Calculated properties

Calculations on Li2HgSiS2Se2 (C2) with HSE06 yield a volume per atom of 22.2 Å3/atom. In experiments on LaCoO3 (Pm-3m), the volume is 11.15 Å³/atom (diffraction). With MACE-MPA-0 (machine-learned potential), we obtain for lanthanum cobaltite (R-3c, No. 167) a volume per atom of 12.0 Å3/atom. Experiment gives CO2 (Pa-3) at ambient pressure a volume of 14.82 Å³/atom (150 K, diffraction). With HSE06+D3(BJ), we obtain for carbon dioxide (R-3c, No. 167) (pressurized to 2 GPa) a volume per atom of 12.8 Å3/atom. As measured, CrSi2 (P6422) has a volume of 12.02 Å³/atom (diffraction). With WC, we obtain for chromium disilicide (P4/mmm, No. 123) (remark: not the ground state) a volume per atom of 13.4 Å3/atom. When unstrained BN (F-43m) is measured, the volume is 5.91 Å³/atom (diffraction). Calculations on boron nitride (P-6m2, No. 187) (ε_[0001] = +0.5%, uniaxial) with SCAN+rVV10 yield a volume per atom of 8.8 Å3/atom. With vdW-DF-cx, we obtain for Mo3NbTa (R3m, No. 160) a volume per atom of 16.3 Å3/atom. With PBEsol, we obtain for Sr2AgP (R-3m) a volume per atom of 31.6 Å3/atom. Calculations on Zr3VCo2 (Fmm2) with r²SCAN yield a volume per atom of 16.7 Å3/atom. With PBEsol, we obtain for CuI2Rb3 (Immm, No. 71) (+0.5% (001) biaxial strain) a volume per atom of 46.9 Å3/atom. With PET-OMat-S (machine-learned potential), we obtain for RhCo3Zn4 (P4/mmm) a volume per atom of 12.5 Å3/atom. Calculations on calcium nitride (P63/mmc, No. 194) with PBEsol yield a volume per atom of 18.6 Å3/atom. With PBEsol, we obtain for Al3Ir2PdZr3 (P-62m, No. 189) a volume per atom of 17.1 Å3/atom.